First-principles data

Formula  Symmetry  Case  Theory  Remark  ω_max(Γ) [cm-1]  measured
CrOBr  -  sheet, on the lattice of CrOCl  DFT-r2SCAN  without LO-TO splitting  623  -
monoclinic Bi2Ge2SeTe4  Cm  -  DFT-r2SCAN  without LO-TO splitting  172  -
Al4TeSe2S  P3m1  +2.25% shear strain between [1-100] and [0001]  PET-OMAD-S+D3(BJ) (machine-learned potential)  without LO-TO splitting  459  -
trigonal AlGaSb2  P3m1  -  PBE+D3  without LO-TO splitting  313  -
cubic Ga4N3P  P-43m  -  DFT-PBE  without LO-TO splitting  531  -
monoclinic Fe4MnNi3Pt2  Pm  -  MACE-MPA-0 (machine-learned potential)  without LO-TO splitting  253  -
rhombohedral GaN2Sc  R-3m  lattice parameters set to ScInN2 values  DFT (LDA)  without LO-TO splitting  541  -
SnO2  Fd-3m  -  DFT-PBE  without LO-TO splitting  920  SnO2 (rutile (cassiterite), P42/mnm): highest zone-centre phonon = 773 cm⁻¹ (Raman)
Mo3WS8  Imm2  -  GFN1-xTB (tight binding)  doubtful: it relaxed to a cell whose proportions differ from the given one's by over 8%; without LO-TO splitting  429  -
wurtzite lithium fluoride  P63mc  -  PET-OMat-S (machine-learned potential)  without LO-TO splitting  524  LiF (Fm-3m): highest zone-centre phonon = 305.2 cm⁻¹
4H-germanium  P63/mmc  +5.4% [1-100]/[11-20] shear strain  DFT-r2SCAN  without LO-TO splitting  299  unstrained Ge (diamond cubic, Fd-3m): highest zone-centre phonon = 300.5 cm⁻¹ (300 K, micro-Raman spectroscopy)
Mg2AlVO6  Cc  -  PET-OMat-S (machine-learned potential)  without LO-TO splitting  904  -
rhombohedral MgSe (magnesium selenide)  R3m  -  DFT-PBE  doubtful; without LO-TO splitting  318  -
orthorhombic Ge7Si  Pmm2  under biaxial strain of +3% in the (100) plane  GFN1-xTB (tight binding)  without LO-TO splitting  295  -
RbCa4AsO3  P-6m2  -  DFT-PBE  without LO-TO splitting  480  -
Mg3Zn3W2N8  Pm  -  DFT-PBEsol  without LO-TO splitting  896  -